Simulation summary

formula & space group & lab value & theory & result \\
\hline
CdAs & Pbca & a = 5.993, b = 7.819, c = 8.011 Å (powder, X-ray diffraction, on the paper's own axes), density 6.63 g/cm³ (orthorhombic) & PBEsol & lattice parameter a 5.969 Å; b 7.820 Å; unit-cell edge length c 8.027 Å; theoretical density 6.642 g/cm^3; average nearest-neighbor distance 2.546 Å; minimum nearest-neighbour distance 2.460 Å \\
NbCoPtSi2 & I-4m2 & - & PBEsol & calculated E$_{gap}$ 0.00 eV \\